{"compound": "LaP (100) on Sc2O3 (100)", "method": "r2SCAN+rVV10 with HSE06 band edges", "valence band offset (film relative to the substrate) [eV]": 3.22, "conduction band offset (film relative to the substrate) [eV]": -2.39}
{"compound": "RuP2 (101) on OsP2 (101)", "method": "r2SCAN+rVV10 with HSE06 band edges", "valence band offset (film relative to the substrate) [eV]": 0.0841, "conduction band offset (film relative to the substrate) [eV]": -0.247}
{"compound": "Cu2O (111) on cubic ZrO2 (111)", "method": "r2SCAN+rVV10 with HSE06 band edges", "valence band offset (film relative to the substrate) [eV]": 2.34, "conduction band offset (film relative to the substrate) [eV]": -0.704}
{"compound": "W (110)/Al2O3 (11−20) (corundum type)", "method": "r2SCAN+rVV10", "metal–substrate distance [Å]": 1.63}
{"compound": "anatase TiO2", "space_group": "I41/amd, no. 141", "method": "r2SCAN", "K0 [GPa]": 199, "experimental value": "bulk modulus = 179 GPa (anatase, single crystal, 298 K, high-pressure single-crystal X-ray diffraction)"}
{"compound": "SrSn (010)/SrO (100)", "method": "r2SCAN+rVV10", "remark": "this method failed a lab check: work of separation", "interfacial work of separation [J/m2]": 0.480}
{"compound": "I4/mmm In(101) on Fm-3m CaF2(111)", "method": "r2SCAN+rVV10", "remark": "this method failed a lab check: work of separation", "interfacial work of separation [J/m2]": 0.289}
{"compound": "rhombohedral Al2O3 (11-23) on CdP2 (100)", "method": "r2SCAN+rVV10 with HSE06 band edges", "valence band offset (film relative to the substrate) [eV]": -3.03, "conduction band offset (film relative to the substrate) [eV]": 3.04}
{"compound": "Pt3Ge (101)/RbF (100)", "method": "r2SCAN+rVV10", "shortest interfacial contact distance [Å]": 1.97, "dipole potential step across the interface [eV]": 2.89}
{"compound": "Ga0.75In0.25As/AlSb0.1875As0.8125 heterostructure, (001) orientation, at the in-plane lattice constant of Ga0.75In0.25As", "method": "HSE06+SOC", "conduction band offset (second layer relative to the first layer) [eV]": 0.488, "valence band offset (first layer relative to the second layer) [eV]": 0.277, "theoretical bandgap of the first layer [eV]": 0.883, "theoretical bandgap of the second layer [eV]": 1.65}
{"compound": "PtSn on top of amorphous Al2O3", "method": "r2SCAN", "remark": "a learned potential made the glass", "Φm,vac (separated metal slab) [eV]": 4.37, "unrelaxed work of separation [J/m2]": 0.505}
{"compound": "CaSnO3/PbTiO3 on K0.5Ag0.5NbO3(001)", "method": "a dielectric-dependent hybrid+SOC", "remark": "this method failed a lab check: barrier for electrons", "conduction band offset (second layer relative to the first layer) [eV]": -0.666}